{"formula": "α-GeTe", "sg": "R3m", "case": "+1.5% biaxial strain in the (0001) plane", "lab value": "unstrained GeTe (Fm-3m): volume = 27.27 Å³/atom (diffraction)", "xc": "PET-OMAD-S (machine-learned potential)", "V/N [Å3/atom]": 26}
{"formula": "La2ZrTiO7", "sg": "No. 36", "case": "+1% uniaxial strain along [100]", "xc": "MACE-MPA-0 (machine-learned potential)", "V/N [Å3/atom]": 14}